Simulation summary

| Crystal | Space group | System | Theory | Remark | Result | experiment |
|---|---|---|---|---|---|---|
| CoPt3O4 | No. 9 | - | r2SCAN | - | net spin moment 0.36 Bohr magnetons per atom | - |
| Mg2CoAl | P63/mmc | - | HISS | - | lowest zone-centre optic mode frequency (negative when imaginary) 114.0 1/cm | - |
| TiZrO4 | C2/m | -3% uniaxial strain along [001] | v2-sregTM | - | calculated VBM–CBM gap 3.33 eV | unstrained TiZrO4 (alloy, Pbcn): band gap = 3.65 eV (diffuse reflectance at room temperature) |
| Al3InNb12 | No. 47 | +1.5% axial strain along [010] at fixed cross-section | r2SCAN | - | energy difference ΔE with respect to the unstrained lattice 2.447 meV/atom; uniaxial stress σ (positive in tension) 3.615 GPa | - |
| C10H12N2 | No. 9 | external pressure of 1 GPa | rVV10 | doubtful: the cell isn't fully relaxed; without LO-TO splitting | top zone-centre optical mode 3113 1/cm | - |
| SiClF3 | No. 36 | external pressure of 3 GPa | MS0 | doubtful | hole effective mass mh* harmonically averaged over directions 3.099 m_0 | - |
| SnRu2La2Si | No. 99 | - | PBEsol+DMFT | - | calculated VBM–CBM gap 0.00 eV | - |
| SnMn2MgO6 | No. 146 | - | r2SCAN | - | heat of formation -2.20 eV per atom | - |
| NiSrSO6 | No. 149 | +0.5% equibiaxial strain in (0001) | PBEsol | - | hole effective mass mh* harmonically averaged over directions 2.534 m_0; energy difference ΔE with respect to the unstrained lattice 0.446 meV/atom; mean biaxial stress (tension positive) 1.565 GPa | - |
| Zn2SnMgO4 | No. 10 | - | MS-B86bl | doubtful: it includes the strain energy of another functional's geometry | heat of formation -1.25 eV per atom | - |
| AlCu2Pt3 | No. 65 | - | PBEsol | - | lattice parameter a 3.961 angstrom; b lattice parameter 11.89 angstrom; unit-cell parameter c 6.872 angstrom; mass density 15.17 g/cm3; avg. NN distance rNN 2.591 angstrom | - |
| AlNa3F6 | No. 139 | external pressure of 5 GPa | r2SCAN | doubtful | hole effective mass mh* harmonically averaged over directions 4.687 m_0 | - |